Calculated properties

Within HSE06 with spin-orbit coupling, cubic Cs2PoI6 [Fm-3m, cubic] is found to have a calculated band gap of 1.51 eV.
hexagonal YPt2Tl [P63/mmc, hexagonal] was studied in r2SCAN meta-GGA, where its magnetic moment equals 0.00 μB/atom.
CdAs [P42/mnm] was studied in r2SCAN meta-GGA, where its magnetic moment equals 0.00 μB/atom.
K2Al2As2O7 [P-3m1] was studied in r2SCAN+rVV10, where its formation energy equals -2.36 eV/atom.
Within r2SCAN meta-GGA, hexagonal Hf3V2Pt3C [P63/mcm, hexagonal] is found to have a formation energy of -0.91 eV/atom.
rhombohedral Sn3Ir2S3 [R-3, rhombohedral] was studied in r2SCAN+rVV10, where its density equals 8.27 g/cm³, its energy above competing phases equals 127 meV/atom and its cohesive energy equals 4.79 eV/atom. Experiment gives IrSn1.5S1.5 (alloy, skutterudite-type, ordered anions, R-3) a density of 8.42 g/cm³ (298 K, X-ray density).
Within r2SCAN+rVV10, rhombohedral NaYZn2Se4 [R-3m, rhombohedral] is found to have a density of 4.81 g/cm³ and a cohesive energy of 3.80 eV/atom.
rhombohedral PbZr(BO3)2 [R32, rhombohedral] was studied in r2SCAN meta-GGA, where its density equals 5.52 g/cm³ and its cohesive energy equals 6.45 eV/atom.
Within r2SCAN+U, cubic ZnCo2O4 [Fd-3m, cubic] is found to have a density of 6.25 g/cm³ and an energy above competing phases of -47 meV/atom.
trigonal Pb4MnTe5 [P-3m1, trigonal] was studied in r2SCAN meta-GGA, where its magnetic moment equals 0.00 μB/atom.
Within r2SCAN meta-GGA, Zr3Ir [Pm-3n] is found to have a formation energy of -0.47 eV/atom.
Within GW (G0W0 from r2SCAN), tetragonal NaMgBi [P4/nmm, tetragonal] (start: r²SCAN) is found to have a calculated band gap of 1.13 eV.
Within r2SCAN+rVV10, orthorhombic Li2CuO2 [Immm, orthorhombic] is found to have a formation energy of -1.57 eV/atom. As measured, it has a formation enthalpy of -778.2 kJ/mol (powder, 298 K, oxide melt drop solution calorimetry).
Within r2SCAN+rVV10, tetragonal Sr2Cu2PdO4Cl2 [I4/mmm, tetragonal] is found to have a bulk modulus of 66 GPa.
rhombohedral ScCrF6 [R-3, rhombohedral] was studied in r2SCAN+U, where its largest atomic moment equals 2.41 μB, its magnetisation equals 0.00 T and its lead of parallel spins over the best other order equals 0.0 meV per magnetic atom.
Within HSE06 hybrid DFT, tetragonal MgCd4TeSe4 [I-4, tetragonal] is found to have a calculated least direct gap of 1.84 eV.